DFT results

Measurements on Hf3S5Se (alloy, P-3m1) find a band gap of 1.73 eV (300 K, optical absorption edge). monoclinic Hf3S5Se [Cm] was studied in HSE06+D3, where its calculated band gap equals 1.7 eV. orthorhombic Pb4Si4Ge3C5 [Imm2] was studied in HSE06, where its calculated band gap equals 0.0 eV. triclinic tantalum silver fluoride Ta2AgF12 [P-1] was studied in HSE12s, where its calculated band gap equals 0.0 eV. Within BEEF-vdW, the (11-20) surface plane of trigonal intermetallic Sr6Rh2Ag [P-31m] (14.7 Å thick film) is found to have a calculated band gap of 0.0 eV. Within LDA, the (100) surface plane of tetragonal intermetallic Mn2Hg5 [P4/mbm] (14.6 Å thick film) is found to have a calculated band gap of 0.0 eV. The (0001) surface of Ni3Cu2Al [P-3m1] (6.2 Å film) was studied in HSE06, where its calculated band gap equals 0.0 eV. Within HSE12s, triclinic barium tin telluride BaSn2Te3 [P-1] is found to have a calculated band gap of 1.0 eV. Within HSE06@PBE, BaPbSn2O6 [P4/mmm] is found to have a calculated band gap of 2.9 eV. A sheet of Sn2S3Se [C2/m] (1 layer) was studied in rev-vdW-DF2, where its calculated band gap equals 0.9 eV. Within HSE06, tetragonal yttrium bismuth niobium oxide YBiNb2O8 [I-4] is found to have a calculated band gap of 4.3 eV. monoclinic Ga2Al8P4SbAs5 [C2] was studied in B3LYP, where its calculated band gap equals 2.4 eV. rhombohedral zinc titanium fluoride ZnTiF6 [R-3] was studied in HISS, where its calculated band gap equals 7.6 eV. orthorhombic potassium lithium antimonide KLi2Sb [Pmmn] was studied in HISS+SOC, where its calculated band gap equals 1.7 eV. A freestanding sheet of tetragonal Ca3Cu2O4Br2 [I4/mmm] (2-layer stack) was studied in HSE12s, where its calculated band gap equals 0.0 eV. Experiment gives YScO3 (phase not stated) a band gap of 5.8 eV (film, co-sputtered on Ge). Within r2SCAN+D3(BJ)-ATM, the (10-11) surface plane of rhombohedral yttrium scandium oxide YScO3 [R-3] (9.1 Å thick film) is found to have a calculated band gap of 3.5 eV. The (110) surface of Sc3Zn4Al2 [C2/m] (7.7 Å film) was studied in HSE06, where its calculated band gap equals 0.0 eV.